Simulation summary

FeSc2TaS6 in C2/m by r²SCAN+rVV10 => computed electronic band gap 0.23 eV
NbN in P-62m by DFT (r2SCAN) => modulus of rigidity (G) 177.7 GPa, Young's modulus 445 GPa [experimental value: NbN (hexagonal epsilon-NbN, P63/mmc): shear modulus = 200.5 GPa (ceramic, 300 K, ultrasonic interferometry); NbN (hexagonal): Young's modulus = 480 GPa]
CaRuO5 in P63/mmc by DFT (r2SCAN) => cell volume per atom 14.8 Å³/atom
Mn4(SeO3)3(TeO3) in Pm by r²SCAN+U => cell volume per atom 12.6 Å³/atom